r2SCAN+D4 run on trigonal magnesium bismuthide finished: cell length a = 4.646 Å, length of lattice vector c = 7.373 Å [experimental value: a = 4.675, c = 7.39 Å (hexagonal)]
r2SCAN0 run on Ni2NbSn (space group Fm-3m) finished: cell length a = 6.104 Å [experimental value: a = 6.156 Å (diffraction)]
LAK run on Li4GeS4 (space group Pnma) finished: cell length a = 14.085 Å, b-axis lattice constant = 7.775 Å, length of lattice vector c = 6.255 Å [experimental value: a = 14.034, b = 7.755, c = 6.15 Å (diffraction, on the paper's own axes)]
rev-vdW-DF2 run on CdI2-type titanium ditelluride finished: cell length a = 3.753 Å, length of lattice vector c = 6.526 Å [experimental value: a = 3.77, c = 6.51 Å (CdI2 type (C6))]
revTPSS run on ZrSiO4 (space group I41/amd) finished: cell length a = 6.651 Å, length of lattice vector c = 6.002 Å [experimental value: a = 6.59, c = 5.94 Å (zircon)]
r²SCAN run on mercury(II) chloride (space group Pnma) finished: cell length a = 12.900 Å, b-axis lattice constant = 5.973 Å, length of lattice vector c = 4.385 Å [experimental value: a = 12.735, b = 5.963, c = 4.325 Å (diffraction, on the paper's own axes)]
revTPSS run on IrGe (space group Pnma) finished: cell length a = 5.594 Å, b-axis lattice constant = 3.470 Å, length of lattice vector c = 6.290 Å [experimental value: a = 5.611, b = 3.49, c = 6.281 Å (diffraction, on the paper's own axes)]
revTPSS run on MnNi (space group P4/mmm) finished: cell length a = 2.522 Å, length of lattice vector c = 3.532 Å [experimental value: a = 2.6, c = 3.55 Å (L1_0, small primitive tetragonal cell)]
optB88-vdW run on La2Zr2O7 (space group Fd-3m) finished: cell length a = 10.833 Å [experimental value: a = 10.774 Å (pyrochlore, powder XRD)]
HSE06+D3 run on PdPb2 (space group I4/mcm) finished: cell length a = 6.716 Å, length of lattice vector c = 5.848 Å [experimental value: a = 6.849, c = 5.833 Å (CuAl2 type, X-ray diffraction)]
AM05 run on rhombohedral cesium germanium trichloride finished: cell length a = 7.731 Å, length of lattice vector c = 9.618 Å
rev-vdW-DF2 run on cristobalite-type boron phosphate finished: cell length a = 4.337 Å, length of lattice vector c = 6.690 Å [experimental value: a = 4.33 Å (powder, X-ray diffraction)]